Calculated properties

ellisite (Tl3AsS3), at 6 gigapascals by GGA-PBE -> calculated smallest direct gap 0.375 eV
Sn2GeSiN4 (space group Pmc21) by PBE+D3(BJ) (remark: doubtful) -> hole mass (harmonic mean over directions) 0.450 m_e
wurtzite AlAs by GGA-PBEsol -> lattice constant a 4.008 Å, lattice constant c 6.588 Å, density 3.692 g/cm³, mean distance to the nearest neighbour 2.457 Å, shortest distance from Al to its first shell of neighbours 2.457 Å, longest distance from Al to its first shell of neighbours 2.467 Å; vs lab value: AlAs (zincblende, F-43m): density 3.76 g/cm³ (calculated from lattice parameter)
CsAlBrF2 (space group Imm2) by GGA-PBE -> lowest optical phonon at the zone centre (negative if imaginary) -35.52 cm⁻¹, mean electronic relative permittivity 2.505
lanthanum neodymium copper oxide (LaNdCuO4) (space group I4mm) by DFT-LDA (remark: doubtful) -> density of states within about 0.2 eV of the Fermi level 1.553 states/eV per atom
W3MoSSe7 (space group P3m1), +2% (0001) biaxial strain by optB88-vdW -> hole mass (harmonic mean over directions) 0.874 m_e
lanthanum yttrium oxide (LaYO3) (space group P3m1), +4.5% (10-10) biaxial strain by r²SCAN (remark: doubtful) -> hole mass (harmonic mean over directions) 1.959 m_e
AgCaLaTeO6 (space group F-43m) by r²SCAN -> volume 14.0 Å³/atom
YInN2 (space group P-3m1) by GGA-PBE (remark: doubtful: it includes the strain energy of another functional's geometry) -> formation energy -0.70 eV/atom
tin oxide (SnO) (space group Cmc21) by GLLB-SC -> mean electron effective mass 0.33 m_e
TiGeC2 (space group P63mc) by PET-MAD-S 1.6 (machine-learned potential) -> elastic constant C44 63.35 GPa
magnesium cadmium zinc oxide (Mg2CdZnO4) (space group P4/mmm), -1.5% (100) biaxial strain by GGA-PBE (remark: without LO-TO splitting) -> highest zone-center phonon frequency 581 cm-1
GeSb2SeTe3, nanosheet, uniaxial strain εyy = +1.2%, y in-plane and ⊥ shortest lattice vector by DFT-LDA (remark: doubtful) -> electron affinity 5.21 eV
scandium aluminum nitride (Sc4AlN5) (space group Immm) by PET-MAD-S 1.6 (machine-learned potential) -> volume 10.7 Å³/atom
rutile (TiO2), +3% (100) biaxial strain by PET-MAD-S 1.6 (machine-learned potential) -> volume 10.6 Å³/atom; vs lab value: unstrained TiO2 (P42/mnm): volume 10.41 Å³/atom (diffraction)
indium gallium aluminum nitride (In5GaAlN7) (space group R3m), -2.4% (0001) biaxial strain by BLYP (remark: doubtful: so small a gap may close between the k-points) -> calculated band gap 0.06 eV